Computed values

MgAl2Se4 in I-42m, +3% biaxial strain in the (001) plane | DFT-LDA | minimum optical phonon frequency ω_min at the Γ point (imaginary modes negative) 89.81 1/cm | mean clamped-ion dielectric constant 5.926 | directionally averaged long-wavelength refractive index 2.434 | refractive index difference n_e − n_o -0.081
In5AlAs3Sb3 in P3m1 | DFT-LDA | formation energy per atom -0.16 eV per atom
ordered BeTe0.5S0.5 in P2/m, #10 | r2SCAN+D3(BJ) | harmonic mean of the directional hole effective masses 0.391 m_e | max. Γ phonon freq. (computed cell) 610.7 1/cm | enthalpy of mixing ΔH_mix from the R-3m end members BeTe and BeS 40.72 meV/atom
Hf3V3C2N4 in P3m1, on the lattice of Ti3V3C2N4 | DFT-LDA | calculated E_gap 0.00 eV
Si in P21/m, at 4 GPa | PET-OMAD-S (machine-learned potential) | V/N 19.7 A^3/atom [experiment: Si (Fd-3m) at ambient pressure: volume = 20.02 Å³/atom (298 K, diffraction)]
CaCdO2 in P4/mmm | AFQMC | cohesive energy of the solid 4.371 eV per atom
SnCd3SSe3 in R3m, at 1.5 GPa | LAK | density of states within about 0.2 eV of the Fermi energy 0.085 states/eV per atom
RhCu2Al4 in I4/mmm, #139 | MS1 | density of states within about 0.2 eV of the Fermi energy 0.305 states/eV per atom
Y3InS in Pm-3m, #221 | LAK | formation energy per atom -1.03 eV per atom
α-O in C2/m, #12 | DFT-LDA | largest atomic spin magnetic moment 1.000 μB
Ta2NbRu in P4/mmm, #123 | r2SCAN meta-GGA | a 4.555 angstrom | cell parameter along the c axis 3.209 angstrom | crystallographic density D_x 13.86 g/cm³ | avg. NN distance r_NN 2.786 angstrom | shortest Ru nearest-neighbour distance 2.786 angstrom | distance from Ru to its farthest first-shell neighbor 2.786 angstrom
Ta2TiVSi4 in Pmm2, #25 | r2SCAN+SOC | density of states within about 0.2 eV of the Fermi energy 0.426 states/eV per atom
Ga2AlPSb2 in I-4m2, #119 | PET-MAD-S 1.6 (machine-learned potential) | formation energy per atom -0.27 eV per atom
InGaAlP3 in Cm, #8 | PET-OMAD-S+D3(BJ) (machine-learned potential) | formation energy per atom -0.34 eV per atom
AgCdAsS4 in I-4 | mBJ | harmonic mean of the directional hole effective masses 1.742 m_e
CuPt-ordered In0.5Al0.5P | HSE06 hybrid DFT | calculated minimum direct band gap 2.464 eV [experiment: In0.5Al0.5P (zincblende random alloy, F-43m): smallest direct gap = 2.6 eV (film, low-temperature optical absorption)]